Calculated properties

HSE06 run on YCrF6 [R-3, rhombohedral], under biaxial strain of -4.5% in the (0001) plane (remark: without LO-TO splitting) finished: highest-frequency Γ mode without LO–TO splitting = 635 cm-1
PET-OMAD-S (machine-learned potential) run on Lu3GeSe2 [Immm], on the lattice of Sc3GeSe2 (remark: without LO-TO splitting) finished: highest-frequency Γ mode without LO–TO splitting = 215 cm-1
PET-OMat-S (machine-learned potential) run on Gd2MnFe2 [Immm, orthorhombic], at 2.5 GPa (remark: doubtful: it relaxed to a cell whose proportions differ from the given one's by over 8%; without LO-TO splitting) finished: highest-frequency Γ mode without LO–TO splitting = 216 cm-1
r2SCAN run on LaBiGa2O6 [Imm2, orthorhombic], lattice fixed to that of LaBiAl2O6 (remark: without LO-TO splitting) finished: highest-frequency Γ mode without LO–TO splitting = 784 cm-1
PBEsol run on C [Fd-3m], +4.5% shear strain between [110] and [001] (remark: without LO-TO splitting) finished: highest-frequency Γ mode without LO–TO splitting = 1364 cm-1; vs lab value: unstrained C (diamond, Fd-3m): highest zone-centre phonon = 1332 cm⁻¹ (single crystal, T2g, Raman)
HSE06 run on NbCoIrSi2 [I-4m2] (remark: doubtful: the cells may be in different spin or electronic states, so their differences needn't come from the stated change; without LO-TO splitting) finished: highest-frequency Γ mode without LO–TO splitting = 585 cm-1
HSE06 run on D022 VAl3, shear strain of +4.5% between the [100] and [001] directions (remark: without LO-TO splitting) finished: highest-frequency Γ mode without LO–TO splitting = 402 cm-1
PET-OMAD-S (machine-learned potential) run on SrCaCu2Ga2 [P-3m1, trigonal] (remark: without LO-TO splitting) finished: highest-frequency Γ mode without LO–TO splitting = 193 cm-1
PBEsol run on ScRhTe [F-43m] (remark: without LO-TO splitting) finished: highest-frequency Γ mode without LO–TO splitting = 228 cm-1
PBEsol run on Fe2Co3Sn [P-3m1, trigonal] (remark: without LO-TO splitting) finished: highest-frequency Γ mode without LO–TO splitting = 281 cm-1
r2SCAN run on CaMg2CdO4 [Cmmm], +3% biaxial strain in the (001) plane, other dimensions held (remark: without LO-TO splitting) finished: highest-frequency Γ mode without LO–TO splitting = 544 cm-1
r2SCAN+D3(BJ) run on H5NBr2 [Imm2, orthorhombic], at 6 GPa (remark: without LO-TO splitting) finished: highest-frequency Γ mode without LO–TO splitting = 3259 cm-1
r2SCAN run on AgZn2GaSe4 [I-42m, tetragonal] (remark: without LO-TO splitting) finished: highest-frequency Γ mode without LO–TO splitting = 249 cm-1
EAM (force field) run on MoPt5 [Cmmm, orthorhombic] (remark: without LO-TO splitting) finished: highest-frequency Γ mode without LO–TO splitting = 177 cm-1
PBEsol run on HfTiMoNi [P4mm, tetragonal] (remark: without LO-TO splitting) finished: highest-frequency Γ mode without LO–TO splitting = 277 cm-1
PBEsol run on Hg4SSeTe2 [R-3m, rhombohedral], at 1.5 GPa (remark: without LO-TO splitting) finished: highest-frequency Γ mode without LO–TO splitting = 176 cm-1
HSE06 run on WPtAg [P4/nmm], +2.4% biaxial strain in the (001) plane, other dimensions held (remark: without LO-TO splitting) finished: highest-frequency Γ mode without LO–TO splitting = 213 cm-1
r2SCAN run on Pb4HgZnTe6 [P3m1, trigonal] (remark: without LO-TO splitting) finished: highest-frequency Γ mode without LO–TO splitting = 161 cm-1
rVV10 run on ZrPbPtS6 [P3m1, trigonal] (remark: without LO-TO splitting) finished: highest-frequency Γ mode without LO–TO splitting = 313 cm-1
HSE06+D3 run on BaAs2O4 [R-3m, rhombohedral] (remark: without LO-TO splitting) finished: highest-frequency Γ mode without LO–TO splitting = 866 cm-1
LDA run on Li2CdI4 [P-42m, tetragonal], +2.4% (001) biaxial strain, out-of-plane dimension fixed (remark: without LO-TO splitting) finished: highest-frequency Γ mode without LO–TO splitting = 314 cm-1
r2SCAN run on In2BP2Sb [P3m1] (remark: without LO-TO splitting) finished: highest-frequency Γ mode without LO–TO splitting = 526 cm-1
r2SCAN run on ferroelectric LiNbO3 [R3c, rhombohedral], under biaxial strain of -1% in the (0001) plane (remark: without LO-TO splitting) finished: highest-frequency Γ mode without LO–TO splitting = 893 cm-1; vs lab value: unstrained LiNbO3 (R-3): highest zone-centre phonon = 738 cm⁻¹ (powder, Raman scattering)
PBEsol run on HfZr3Pd2 [P4mm] (remark: without LO-TO splitting) finished: highest-frequency Γ mode without LO–TO splitting = 222 cm-1